Simulation summary

Calculations on wurtzite-derived zinc silicon nitride (under biaxial strain of -0.5% in the (001) plane) with DFT-PBEsol yield an elastic strain energy of 0.906 meV per atom and a mean in-plane stress σ$_{∥}$ (positive = tensile) of -2.338 GPa.
Measurements on unstrained FeSe (P4/nmm) find a volume of 19.68 Å³/atom (293 K, diffraction). With DFT (LDA), we obtain for FeSe (Cmme) (+2.4% biaxial strain in the (001) plane) a volume per atom of 18.1 A^3/atom.
Calculations on CuGaAsCl (I212121) (-2.4% biaxial strain in the (100) plane) with DFT-PBE yield an elastic strain energy of 4.646 meV per atom, a mean in-plane stress σ$_{∥}$ (positive = tensile) of -1.310 GPa and a directionally averaged hole effective mass (harmonic mean) of 0.935 m0.
Calculations on Ba2AlTaO6 (Fm-3m) with DFT-PBEsol yield an effective mass of electrons of 0.82 m0.